When a neutral N interstitial in Pt2PdSi4 (R-3m) (28-atom cell, from the pure elements) is calculated with BLYP (remark: doubtful: it includes the strain energy of another functional's geometry), the E$_{form}$ is 1.21 eV.
When the (110) facet of Ag$_{2}$In$_{3}$Sn$_{2}$ (C2/m) (8.4 Å film) is calculated with r2SCAN+SOC, the work function is 4.07 eV.
We ran vdW-DF3-opt2 on the (110) facet of Ru$_{2}$NiCu (P4/mmm) (5.4 Å film) (remark: doubtful: it includes the strain energy of another functional's geometry) and found that its specific surface energy is 2.73 J m⁻².
When Sn on the Ga site (10-fold site) in MoGa$_{5}$ (C2/c) (1 in 30) is calculated with HSE06 hybrid DFT, the electronic density of states near the Fermi level (within about 0.4 eV) is 0.238 states/eV per atom.
We ran DFT (PBEsol) on a neutral Sc vacancy defect (6-fold site) in Sc$_{3}$GeN$_{2}$ (P6$_{3}$/mmc) (36-atom cell) and found that its electronic density of states near the Fermi level (within about 0.4 eV) is 0.187 states/eV per atom.
We ran r2SCAN meta-GGA on As on the Ge site (site 2 of 2) in Y$_{2}$Ge (P31m) (1 in 9) and found that its a is 7.912 Å, its unit cell dimension c is 4.266 Å, its average distance from the impurity site to the 9 nearest atoms is 3.136 Å and its relative change in mean atomic volume is -0.230 %.
When Se substituting for S in Ca2SCl2 (R-3m) (1 in 7) is calculated with r2SCAN+D4 (remark: doubtful: it includes the strain energy of another functional's geometry), the energy of substitution is 0.42 eV.
We ran r2SCAN meta-GGA on Co$_{3}$Tl$_{2}$O$_{8}$ (C2/m) and found that its electronic density of states near the Fermi level (within about 0.4 eV) is 0.545 states/eV per atom, its degree of spin polarisation around E$_{F}$ is -40.80 %, its polycrystalline shear modulus in the Voigt-Reuss-Hill approximation is 60.03 GPa, its Young's modulus (Voigt–Reuss–Hill average) is 161.5 GPa, its largest on-site spin moment is 0.324 μ_B and its Poisson's ratio ν$_{H}$ in the Hill approximation is 0.345.
When Nb on the Zr site (site 1 of 2) in HfZr$_{2}$TiN$_{4}$ (P4mm) (1 in 8) is calculated with HSE06 hybrid DFT, the electronic density of states near the Fermi level (within about 0.4 eV) is 0.285 states/eV per atom.
When SrCaCo$_{4}$B$_{4}$ (F222) is calculated with DFT (PBEsol), the electronic density of states near the Fermi level (within about 0.4 eV) is 0.308 states/eV per atom.
We ran r2SCANh on BaSrMg$_{4}$Ti$_{4}$O$_{14}$ (Cm) and found that its calculated energy band gap is 2.23 eV.
When the (110) facet of wolframite-type MgMoO$_{4}$ (3.6 Å film) is calculated with r2SCAN+rVV10, the calculated energy band gap is 4.04 eV. Experimentally, bulk MgMoO4 (C2/m) has a band gap of 4.97 eV (single crystal, optical absorption edge).
We ran DFT-LDA on the (100) facet of MnCr$_{2}$TaO$_{8}$ (Cmmm) (9.5 Å film) (remark: not the ground state) and found that its work function is 5.64 eV.
When the neutral He interstitial in LaAg$_{2}$O$_{4}$ (I4$_{1}$/a) (28-atom cell, from the pure elements) is calculated with HSE06 hybrid DFT (remark: doubtful: it includes the strain energy of another functional's geometry), the E$_{form}$ is 2.16 eV.
We ran DFT (PBEsol) on the (100) facet of AmOCl (P4/nmm) (9.9 Å film) (remark: doubtful) and found that its work function is 4.03 eV.
We ran WC on a neutral Ga vacancy defect (next to 8 Ga, 2 Sr and 2 Zn) in SrZn$_{3}$Ga$_{9}$ (P$\bar{1}$) (26-atom cell, from the pure elements) (remark: doubtful: it includes the strain energy of another functional's geometry) and found that its E$_{form}$ is 0.30 eV.
When the (11$\bar{2}$0) facet of Co$_{2}$AgAl (P3m1) (8.1 Å film) is calculated with r2SCAN meta-GGA, the work function is 4.33 eV.
When the (110) surface of Sr3NiAu (C2/m) (12.0 Å film) is calculated with DFT (PBEsol), the electronic density of states near the Fermi level (within about 0.2 eV) is 0.835 states/eV per atom.
When a neutral Si vacancy defect (site 5 of 5) in Si$_{4}$C (Imm2) (30-atom cell, C-rich) is calculated with OFR2 (remark: doubtful: it includes the strain energy of another functional's geometry), the E$_{form}$ is 2.65 eV.
We ran HSE06 hybrid DFT on a neutral Ba vacancy defect in BaAgSi (Immm) (24-atom cell) and found that its electronic density of states near the Fermi level (within about 0.4 eV) is 0.483 states/eV per atom.
We ran r2SCAN-L on ordered Ba$_{0.5}$Sr$_{0.5}$F (R$\bar{3}$m) and found that its electronic density of states near the Fermi level (within about 0.2 eV) is 0.277 states/eV per atom and its Fermi velocity averaged over the Fermi surface is 2.797 10⁵ m/s.
When Ag$_{3}$PS$_{4}$ (Pmn2$_{1}$) is calculated with HISS, the calculated maximum bandgap in the neighbourhood of the Fermi energy is 2.818 eV and the calculated energy of the lowest unoccupied state relative to the highest occupied state is 2.818 eV. In experiments on it, the band gap is 2.43 eV (powder, diffuse reflectance).
When KCdSbCl$_{6}$ (P312) is calculated with HSE06 hybrid DFT, the calculated energy band gap is 4.28 eV.
We ran r2SCAN meta-GGA on the (11$\bar{2}$0) facet of MgZn$_{2}$P$_{2}$ (P$\bar{3}$m1) (9.8 Å film) and found that its ionisation energy is 4.78 eV.